Q: What does HSE give for Hf3NbGa2N2 in P3m1, no. 156?
A: The near-Fermi-level density of states (DOS, window half-width ≈ 0.2 eV) is 0.353 states/eV per atom.

Task: estimate the GGA-PBEsol result for Si3Ge2Sn in P3m1, no. 156 (-2.4% uniaxial strain along [0001]).
Answer: near-Fermi-level density of states (DOS, window half-width ≈ 0.2 eV) 0.094 states/eV per atom, strain-induced change in total energy 6.014 meV per atom and axial stress under uniaxial loading (tensile positive) -3.445 GPa

Q: What does GGA-PBEsol give for CaNbSbO6 in Cm, no. 8 (remark: without LO-TO splitting)?
A: The top zone-centre optical mode is 837 1/cm.

Task: estimate the HSE result for MgTi2O4 in Cmcm, no. 63.
Answer: formation energy -2.89 eV per atom

Task: estimate the LDA result for cubic antiperovskite potassium auride oxide.
Answer: cell volume per atom 26.0 Å³/atom
When it is measured, the volume is 28.78 Å³/atom (diffraction).

Q: What does HSE give for TiRh7 in Fm-3m (remark: without LO-TO splitting)?
A: The top zone-centre optical mode is 264 1/cm.

Q: What does SevenNet-l3i5 (machine-learned potential) give for SrIrFeGe2 in F222, no. 22?
A: The frequency of the highest optical mode at Γ in the computed cell is 248.6 1/cm.

Task: estimate the MACE-MPA-0 (machine-learned potential) result for AuGaO2 in P6_3/mmc, no. 194.
Answer: lowest q = 0 optical phonon frequency ν_opt (minus sign if imaginary) 50.57 1/cm

Q: What does PET-OMat-S (machine-learned potential) give for Nb5Hf in C2/m (-1.5% uniaxial strain along [100], other dimensions held)?
A: The strain-induced change in total energy is 2.636 meV per atom and the axial stress under uniaxial loading (tensile positive) is -3.019 GPa.

Task: estimate the r²SCAN result for VTiCN in R3m (at 7.5 GPa).
Answer: lowest q = 0 optical phonon frequency ν_opt (minus sign if imaginary) 200.2 1/cm

Q: What does HSE06+D3(BJ) give for CoRh3O8 in R-3m, no. 166 (remark: doubtful: the cell and its end members may not have kept one structure)?
A: The ΔE_mix vs. R-3m CoO2 and R-3m RhO2 is 10.75 meV per atom.

Task: estimate the r²SCAN result for CuSn2Sb in R-3m.
Answer: formation energy 0.17 eV per atom

Q: What does LDA give for nickel monoboride in I4_1/amd, no. 141?
A: The near-Fermi-level density of states (DOS, window half-width ≈ 0.2 eV) is 0.561 states/eV per atom and the ΔE relative to Cmcm is 15.64 meV per atom.

Q: What does SCAN+rVV10 give for MgIr2Ga in P4/mmm, no. 123?
A: The near-Fermi-level density of states (DOS, window half-width ≈ 0.2 eV) is 0.270 states/eV per atom and the Fermi velocity averaged over the Fermi surface is 9.046 10⁵ m/s.

Task: estimate the HISS result for ordered Ga0.8Al0.2As in I-4, no. 82.
Answer: lowest q = 0 optical phonon frequency ν_opt (minus sign if imaginary) 101.9 1/cm

Q: What does PET-OMAD-S (machine-learned potential) give for TaPt2Cu in I4/mmm, no. 139 (remark: without LO-TO splitting)?
A: The top zone-centre optical mode is 176 1/cm.

Q: What does BLYP give for gallium vanadate in I-4, no. 82 (remark: doubtful)?
A: The hole effective mass m_h* harmonically averaged over directions is 5.284 m₀.

Q: What does r²SCAN-L give for CoV in Pm-3m, no. 221?
A: The total magnetic moment per atom is 0.98 μB per atom.

Task: estimate the r²SCAN result for Hg2Zn3S5 in R3m (remark: doubtful).
Answer: Tr(κ_L)/3 at 300 K 1.136 W m⁻¹ K⁻¹ and lattice thermal conductivity κ_L along c at 300 K 0.322 W m⁻¹ K⁻¹

Task: estimate the GGA-PBEsol result for calcium nitride bromide in R-3m, no. 166 (remark: without LO-TO splitting).
Answer: top zone-centre optical mode 412 1/cm

Q: What does evGW@r²SCAN give for ordered CdS0.5Se0.5 in P-4m2, no. 115 (+1.5% biaxial strain in the (110) plane)?
A: The calculated band gap E_g is 1.76 eV.

Task: estimate the GW (G0W0@HSE06) result for ordered Ga0.75Al0.25P0.5As0.5 in Pmm2, no. 25.
Answer: calculated minimum direct band gap 2.269 eV

Q: What does GGA-PBEsol give for ordered Sc0.8Al0.2N in I4/m, no. 87?
A: The bulk modulus is 218 GPa.

Task: estimate the GGA-PBEsol result for ordered Mg0.5Zn0.5GeAs2 in I-4, no. 82.
Answer: bulk modulus 62 GPa